{"formula": "anhydrite (CaSO4)", "sg": "Cmcm", "case": "-0.8% uniaxial strain along [100]", "expt.": "unstrained CaSO4 (Cmcm): volume = 12.71 Å³/atom (diffraction)", "xc": "DFT (r2SCAN)", "V/N [A^3/atom]": 13}
{"formula": "ordered CuSn0.5Si0.5O3", "sg": "Pmm2", "xc": "rVV10", "remark": "not the ground state", "GH [GPa]": 30.25, "Young's modulus (Voigt–Reuss–Hill average) [GPa]": 77.38, "largest local spin magnetic moment μ_spin [μ_B]": 0.628, "Poisson's ratio (Voigt–Reuss–Hill average)": 0.279, "polycrystalline P-wave velocity [km/s]": 4.461, "transverse acoustic velocity vT in polycrystalline form [km/s]": 2.470}
{"formula": "CuIrZr", "sg": "Cmcm", "xc": "HSEsol+SOC", "calculated band gap [eV]": 0.0}
{"formula": "Zn7S6Se", "sg": "R3m", "xc": "DFT-PBEsol", "bulk modulus K [GPa]": 77}
{"formula": "Cu3CoMg2", "sg": "R-3m", "xc": "hybrid DFT (HSE06)", "formation energy from the elements [eV atom⁻¹]": 0.2}
{"formula": "CsMgAuSe2", "sg": "Cmme", "xc": "TASK", "average electron effective mass [m₀]": 0.46}
{"formula": "Fe4W", "sg": "Fmmm", "xc": "hybrid DFT (HSE06)", "V/N [A^3/atom]": 13}
{"formula": "WCaO4", "sg": "P2/c", "case": "+1.6% biaxial strain parallel to (100), zero out-of-plane strain", "expt.": "unstrained WCaO4 (I41/a): static permittivity = 10 (ceramic, microwave frequency)", "xc": "DFT-PBEsol", "low-frequency dielectric constant": 15}
{"formula": "ordered GaAs0.8Sb0.2", "sg": "R3m", "xc": "DFT-PBEsol", "C44 [GPa]": 34.74, "Poisson's ratio (Voigt–Reuss–Hill average)": 0.253, "Vickers hardness HV from an empirical formula [GPa]": 5.718, "polycrystalline P-wave velocity [km/s]": 4.620, "transverse acoustic velocity vT in polycrystalline form [km/s]": 2.656, "elastic Debye temperature θD [K]": 305.2}
{"formula": "RuV", "sg": "P4/nmm", "xc": "DFT (r2SCAN)", "density of electronic states g(E) within roughly 0.2 eV on either side of the Fermi level [states/eV per atom]": 0.784, "average electron speed at the Fermi level [10⁵ m/s]": 3.933, "unscreened plasma energy averaged over polarisation directions [eV]": 5.427, "intraband plasma energy for polarisation parallel to the basal plane [eV]": 5.988, "Drude ħω_p (c-axis component) [eV]": 4.081, "orientation-averaged ρλ product [10⁻¹⁶ Ω m²]": 7.726}
{"formula": "SnCdSTe", "sg": "Cm", "xc": "DFT (r2SCAN)", "hole effective mass (harmonic mean over directions) [m₀]": 1.047}
{"formula": "Y3CuZn2", "sg": "P4/mmm", "xc": "DFT (r2SCAN)", "ρph(300 K) in the ab plane [micro-ohm cm]": 47.66, "phonon-limited resistivity along the c axis at 300 K [micro-ohm cm]": 58.21, "λep": 0.573, "electronic MFP λe (T = 300 K) [nm]": 2.935}
{"formula": "Al2Zn2MgBa", "sg": "P-3m1", "xc": "PBEsol+D3(BJ)", "formation energy from the elements [eV atom⁻¹]": -0.2}
{"formula": "CsSiTe3", "sg": "P-1", "xc": "DFT-PBEsol", "V/N [A^3/atom]": 38}
{"formula": "Ti2Se3", "sg": "R-3c", "case": "+1% biaxial strain parallel to (0001), zero out-of-plane strain", "xc": "MACE-MPA-0 (machine-learned potential)", "remark": "without LO-TO splitting", "highest-frequency Γ mode without LO–TO splitting [cm^-1]": 199}
{"formula": "HfNbInAl", "sg": "P4mm", "xc": "DFT-PBEsol", "C13 [GPa]": 86.12, "C33 [GPa]": 197.8, "C44 [GPa]": 89.33, "unscreened plasma energy averaged over polarisation directions [eV]": 4.144, "intraband plasma energy for polarisation parallel to the basal plane [eV]": 4.340, "orientation-averaged ρλ product [10⁻¹⁶ Ω m²]": 15.98}
{"formula": "SnNI", "sg": "P4/nmm", "case": "in the unit cell of CeNI", "xc": "rVV10", "softest optical mode frequency at q = 0 (negative if unstable) [cm^-1]": -53.64}
{"formula": "Zn3S2Se", "sg": "P3m1", "case": "-1.5% biaxial strain in the (0001) plane", "xc": "DFT-PBEsol", "remark": "without LO-TO splitting", "highest-frequency Γ mode without LO–TO splitting [cm^-1]": 337}
{"formula": "CoPt8", "sg": "I4/mmm", "xc": "DFT-PBEsol", "calculated band gap [eV]": 0.0}
{"formula": "PtK2F4", "sg": "P4/mmm", "xc": "PET-MAD-S 1.6 (machine-learned potential)", "formation energy from the elements [eV atom⁻¹]": -2.4}
{"formula": "ordered Cd0.2Hg0.4Zn0.4Se", "sg": "I-4m2", "case": "(001)-plane biaxial strain: +1%", "xc": "r2SCAN+SOC", "calculated minimum vertical band gap [eV]": 0.374}
{"formula": "AgAl3P2Se2", "sg": "P-4m2", "xc": "DFT-PBEsol", "bulk modulus K [GPa]": 73}
{"formula": "ordered TaMo0.5W1.5", "sg": "Cmmm", "xc": "MACE-MPA-0 (machine-learned potential)", "GH [GPa]": 113.3, "Young's modulus (Voigt–Reuss–Hill average) [GPa]": 304.1, "Poisson's ratio (Voigt–Reuss–Hill average)": 0.342, "polycrystalline P-wave velocity [km/s]": 5.304, "transverse acoustic velocity vT in polycrystalline form [km/s]": 2.600, "elastic Debye temperature θD [K]": 340.3}
{"formula": "Ru7Ir", "sg": "Fm-3m", "xc": "hybrid DFT (HSE06)", "calculated band gap [eV]": 0.0}